Experimentally, SbTaO4 (Pnna) has a volume of 13.37 Å³/atom (diffraction). Calculations on tetragonal SbTaO$_4$ (space group I4$_1$/a) with WC yield an average volume per atom of 13 Å³ per atom.
Calculations on monoclinic Li$_2$AlCoO$_4$ (space group P2/m) with GGA-PBEsol yield an average volume per atom of 8 Å³ per atom.
Calculations on tetragonal LiAgB$_2$Te$_4$ (space group I-4) with HSE yield a lowest zone-centre optic mode frequency (negative when imaginary) of 47.79 cm-1.
Calculations on hexagonal SrCuGe (space group P6$_3$/mmc) (biaxially strained by -0.8% in the (11-20) plane) with r²SCAN yield a N(E) within ~0.2 eV of E$_F$ of 0.747 states/eV per atom, a strain energy per atom of 1.002 meV atom⁻¹ and a direction-averaged in-plane stress σ$_{ip}$ (positive for tension) of -0.763 GPa.
With GGA-PBEsol, we obtain for tetragonal Ba$_2$GaO$_3$Br (space group P4/nmm) a θ$_D$ from elastic constants of 273.1 K.
With LDA, we obtain for trigonal ordered CsSnP$_{0.5}$Sb$_{0.5}$ (space group P3m1) a formation enthalpy of -0.3 eV/atom.
Calculations on tetragonal SrPt$_2$GaAl (space group I-4m2) with LAK yield a formation enthalpy of -1.0 eV/atom.
Calculations on rhombohedral RbBa$_2$TlI$_6$ (space group R3) with optB86b-vdW (remark: doubtful: it includes the strain energy of another functional's geometry) yield a formation enthalpy of -1.8 eV/atom.
With GGA-PBEsol, we obtain for tetragonal CrNi$_2$Ag (space group P4/mmm) (at p = 5 GPa) a lowest zone-centre optic mode frequency (negative when imaginary) of 112.5 cm-1.
Calculations on trigonal ordered Sr$_{0.5}$Ca$_{0.5}$ZnSn (space group P3m1) with r²SCAN (remark: doubtful: it relaxed to a cell whose proportions differ from the given one's by over 8%) yield a lowest zone-centre optic mode frequency (negative when imaginary) of 35.84 cm-1.
In experiments on Mg2Ge (Fm-3m), the band gap is 0.54 eV (antifluorite, 298 K). Calculations on antifluorite magnesium germanide with LDA (remark: doubtful: the gap is so narrow that the bands may be crossed or inverted) yield a computed bandgap of 0.1 eV.
Calculations on orthorhombic LiRhF$_4$ (space group Cmmm) (uniaxially strained by +2.4% along [010], zero transverse strain) with Hartree-Fock+SOC yield a lowest zone-centre optic mode frequency (negative when imaginary) of 84.98 cm-1.
Calculations on cubic NbNi$_5$ (space group F-43m) (at p = 6 GPa) with GGA-PBEsol (remark: without LO-TO splitting) yield a highest phonon wavenumber at q = 0 (without LO–TO splitting) of 481 cm-1.
Calculations on tetragonal MgB$_2$S$_4$ (space group I4/m) with GGA-PBEsol yield an average volume per atom of 17 Å³ per atom.
With SevenNet-l3i5 (machine-learned potential), we obtain for orthorhombic CoBiS (space group Pmn2$_1$) (biaxially strained by +0.75% in the (010) plane) (remark: without LO-TO splitting) a highest phonon wavenumber at q = 0 (without LO–TO splitting) of 274 cm-1.
With HSE, we obtain for tetragonal La$_2$NbAsO$_8$ (space group I-4m2) (biaxially strained by -1% in the (100) plane) a computed bandgap of 6.1 eV.
Calculations on tetragonal RhSn$_2$ (space group I4/mcm) (biaxially strained by -1% in the (001) plane) with HSE (remark: without LO-TO splitting) yield a highest phonon wavenumber at q = 0 (without LO–TO splitting) of 235 cm-1.
With HISS, we obtain for tetragonal CuHg$_2$InSe$_4$ (space group I-4) (biaxially strained by +0.5% in the (001) plane) a computed bandgap of 0.7 eV.
When unstrained TiO2 (Pbca) is measured, the volume is 10.72 Å³/atom (diffraction). Calculations on brookite (titanium dioxide) (uniaxial strain ε = -0.8% along [001]) with r²SCAN yield an average volume per atom of 11 Å³ per atom.
With PET-MAD-S 1.6 (machine-learned potential), we obtain for tetragonal BeCd$_3$Se$_4$ (space group I-42m) a second-order elastic constant C$_{44}$ of 29.86 GPa, an isotropic Poisson ratio (VRH) of 0.326, an aggregate compressional wave velocity V$_P$ of 3.919 km s⁻¹, a shear sound speed (polycrystalline) of 1.991 km s⁻¹ and a θ$_D$ from elastic constants of 226.4 K.
With MACE-MPA-0 (machine-learned potential), we obtain for Sr2CuSi (space group R3m) a lowest zone-centre optic mode frequency (negative when imaginary) of 77.89 cm-1.
With HISS, we obtain for cubic Rb$_2$CaMgF$_6$ (space group Fm-3m) (at p = 1.5 GPa) a lowest zone-centre optic mode frequency (negative when imaginary) of 77.45 cm-1.
With LDA, we obtain for orthorhombic In$_2$AlBAs$_4$ (space group Amm2) an average volume per atom of 22 Å³ per atom.
With rev-vdW-DF2, we obtain for hexagonal GaBNAs (space group P-6m2) a lowest zone-centre optic mode frequency (negative when imaginary) of 30.34 cm-1.
With GGA-PBEsol, we obtain for trigonal Sr$_2$MgSe$_3$ (space group P-3m1) a bulk modulus B of 51 GPa.
Calculations on monoclinic Ag$_2$HgCl$_2$Br$_2$ (space group C2) with GFN1-xTB (tight binding) (remark: doubtful: it relaxed to a cell whose proportions differ from the given one's by over 8%) yield a lowest zone-centre optic mode frequency (negative when imaginary) of 35.92 cm-1.
Calculations on orthorhombic ordered Zn$_{0.5}$Cd$_{0.5}$Cu$_2$O$_3$ (space group Pmm2) with HSE yield an average volume per atom of 11 Å³ per atom.
Calculations on tetragonal Y$_3$Ru$_2$In (space group P4/mmm) with GAM yield an average volume per atom of 23 Å³ per atom.
With r²SCAN, we obtain for AlB4P3As2 (space group R3m) (at 6 GPa) (remark: without LO-TO splitting) a highest phonon wavenumber at q = 0 (without LO–TO splitting) of 800 cm-1.
In the lab, unstrained VO2 (low-temperature phase, P21/c) shows a highest zone-centre phonon of 710 cm⁻¹ (infrared-active, E perpendicular to a_m, infrared spectroscopy). Calculations on rutile vanadium dioxide (space group P4$_2$/mnm) (biaxially strained by -0.75% in the (110) plane) with SevenNet-0 (machine-learned potential) (remark: without LO-TO splitting) yield a highest phonon wavenumber at q = 0 (without LO–TO splitting) of 596 cm-1.
Calculations on tetragonal Al$_3$As$_2$Sb (space group I-4m2) (biaxially strained by -4.5% in the (001) plane) with DD-r²SCANH yield a computed E$_g$^dir of 2.091 eV.
Experiment gives unstrained As2Se1.5Te1.5 (alloy, amorphous) an optical gap of 0.94 eV (optical absorption edge). With M08-SO, we obtain for monoclinic ordered As$_2$Se$_{1.5}$Te$_{1.5}$ (space group Cm) (biaxially strained by -1% in the (100) plane) a computed bandgap of 2.4 eV.